{"formula": "monoclinic bismuth telluride (Bi2Te3)", "sg": "C2/m", "observed": "Bi2Te3 (trigonal, R-3m): band gap = 0.13 eV", "xc": "HSE06+D3(BJ)", "calculated band gap [eV]": 0.86}
{"formula": "tetragonal NaAlSe2", "sg": "I4/mcm", "xc": "hybrid DFT (HSE06)", "calculated band gap [eV]": 3.24}
{"formula": "CuNi4Zn5", "sg": "P4/mmm", "xc": "hybrid DFT (HSE06)", "calculated band gap [eV]": 0.00}
{"formula": "hexagonal YAgSi", "sg": "P-62m", "xc": "DFT (LDA)", "calculated band gap [eV]": 0.00}
{"formula": "delafossite CuGaO2", "sg": "R-3m", "case": "+1.6% uniaxial strain along [0001]", "observed": "unstrained CuGaO2 (R-3m): band gap = 2.55 eV (powder, optical absorption)", "xc": "HISS", "calculated band gap [eV]": 3.28}
{"formula": "monoclinic Sr4SnPbO8", "sg": "C2/m", "xc": "hybrid DFT (HSE06)", "calculated band gap [eV]": 3.43}
{"formula": "AgAlSe2", "sg": "P3m1", "case": "-1.5% biaxial strain in the (0001) plane, other dimensions held", "observed": "unstrained AgAlSe2 (I-42d): band gap = 2.5 eV", "xc": "DFT (PBEsol)", "calculated band gap [eV]": 0.91}
{"formula": "monoclinic lead metaantimonate (PbSb2O6)", "sg": "C2/m", "case": "keeping the PbV2O6 lattice", "observed": "unstrained PbSb2O6 (P-31m): band gap = 3.54 eV (powder, UV-vis diffuse reflectance)", "xc": "evGW0@r2SCAN", "calculated band gap [eV]": 2.50}
{"formula": "trigonal HfPt2Se5Te", "sg": "P3m1", "case": "-2.4% biaxial strain in (0001), no Poisson relaxation", "xc": "rVV10", "calculated band gap [eV]": 0.00}
{"formula": "tetragonal MgCoGe", "sg": "P4/nmm", "case": "biaxially strained by +0.75% in the (001) plane", "xc": "hybrid DFT (HSE06)", "calculated band gap [eV]": 0.00}
{"formula": "C40 vanadium disilicide", "sg": "P6222", "case": "biaxially strained by +1% in the (11-20) plane", "observed": "unstrained VSi2 (P6222): band gap = 0 eV (a metal, no gap)", "xc": "DFT (LDA)", "calculated band gap [eV]": 0.00}
{"formula": "tetragonal Ca2GaNbO6", "sg": "I4/m", "xc": "hybrid DFT (HSE06)", "calculated band gap [eV]": 5.32}
{"formula": "monoclinic In5P4Sb", "sg": "Cm", "xc": "hybrid DFT (HSE06)", "calculated band gap [eV]": 0.74}
{"formula": "SrAg2PbGe", "sg": "Imm2", "case": "on the lattice of SrAg2GaGe", "xc": "HISS", "calculated band gap [eV]": 0.00}
{"formula": "orthorhombic V6WMo", "sg": "Amm2", "xc": "hybrid DFT (HSE06)", "calculated band gap [eV]": 0.00}
{"formula": "rhombohedral Al7PAs6", "sg": "R3m", "case": "keeping the Ga7PAs6 lattice", "xc": "hybrid DFT (HSE06)", "calculated band gap [eV]": 2.05}
{"formula": "monoclinic NbTeS", "sg": "P2/m", "xc": "HSEsol", "calculated band gap [eV]": 0.00}
{"formula": "rhombohedral Zn4STe3", "sg": "R3m", "xc": "DFT (LDA)", "calculated band gap [eV]": 0.51}
{"formula": "K4Cu4SeS3", "sg": "Imm2", "xc": "DFT (LDA)", "calculated band gap [eV]": 0.19}
{"formula": "monoclinic ScCuSnS3", "sg": "P21/m", "xc": "hybrid DFT (HSE06)", "calculated band gap [eV]": 1.55}
{"formula": "monoclinic PbGeSi6", "sg": "Cm", "xc": "optB86b-vdW", "calculated band gap [eV]": 0.00}
{"formula": "tetragonal BeHgGe2P4", "sg": "I-4", "xc": "GW (G0W0@PBE)", "calculated band gap [eV]": 1.52}
{"formula": "Al3NPAs", "sg": "Cm", "xc": "hybrid DFT (HSE06)", "calculated band gap [eV]": 0.77}
{"formula": "hexagonal ScHf3Ti2", "sg": "P-62m", "xc": "rev-vdW-DF2", "calculated band gap [eV]": 0.00}
{"formula": "rhombohedral BaAs2B2O7", "sg": "R32", "xc": "hybrid DFT (HSE06)", "calculated band gap [eV]": 5.06}
{"formula": "rhombohedral KMg2Cd2P3", "sg": "R-3m", "xc": "hybrid DFT (HSE06)", "calculated band gap [eV]": 1.39}
{"formula": "HfTi2SnC4", "sg": "P3m1", "xc": "r2SCAN50", "calculated band gap [eV]": 3.56}
{"formula": "orthorhombic In3Ga2AlAs6", "sg": "C222", "xc": "r2SCANh", "calculated band gap [eV]": 1.04}
{"formula": "monoclinic NaAsSe3", "sg": "C2/m", "xc": "HISS+SOC", "calculated band gap [eV]": 2.05}
{"formula": "trigonal NaGaSTe", "sg": "P-3m1", "xc": "HSE06+D3(BJ)", "calculated band gap [eV]": 0.00}
{"formula": "Cd6ZnS7", "sg": "R3m", "xc": "DD-r2SCANH", "calculated band gap [eV]": 2.50}
{"formula": "cubic NaLi3H4", "sg": "Pm-3m", "xc": "HSE06@PBE", "calculated band gap [eV]": 4.49}